First-principles data

## (100) LuCuO3 surface (#62), 6.1 Å thin film
r2SCAN meta-GGA results
conduction band minimum below the vacuum level: 5.79 eV

## (100) MgZn2S2Te surface (#44), 4.0 Å thin film
TASK results
conduction band minimum below the vacuum level: 2.09 eV

## SnZrBr6 (C2/m), sheet, 2 layers
r²SCAN+D3(BJ) results
conduction band minimum below the vacuum level: 4.37 eV

## MoTe2 (molybdenum ditelluride) (#186), two-dimensional structure, 3-layer
HISS results
remark: doubtful
conduction band minimum below the vacuum level: 3.81 eV
experimental value: MoTe2 (P63/mmc): electron affinity 4.14 eV (film, 5.6 nm, UPS valence edge combined with the Tauc gap)

## Al2Se3 (aluminum selenide) (#156), two-dimensional structure, 1-layer slab
rVV10 results
remark: doubtful
conduction band minimum below the vacuum level: 5.01 eV

## (010) ordered MgS0.5Se0.5 surface (#59), 10.6 Å thin film
DFT-LDA results
conduction band minimum below the vacuum level: 3.26 eV

## BaSnF6 (barium hexafluorostannate) (#225), (001) surface plane, 4.5 Å thin film
r2SCAN meta-GGA results
conduction band minimum below the vacuum level: 2.42 eV

## SbBO3, Zn(Sb) defect in a sheet, sublattice concentration 1/6
r²SCAN+D3(BJ) results
remark: doubtful
conduction band minimum below the vacuum level: 5.83 eV

## Cs2LiFeCl6, (110) slab, approximately 14 Å thick
DFT-LDA results
remark: not the ground state
conduction band minimum below the vacuum level: 5.89 eV

## (100) RbMgAgTe2 surface (#119), 11.2 Å thin film
HISS+SOC results
conduction band minimum below the vacuum level: 2.82 eV

## AcFI2, two-dimensional structure
HSE06 hybrid DFT results
conduction band minimum below the vacuum level: 2.94 eV

## Mg2GeO4 (Pbam), (010) surface, 4.5 Å film
HISS results
conduction band minimum below the vacuum level: 2.13 eV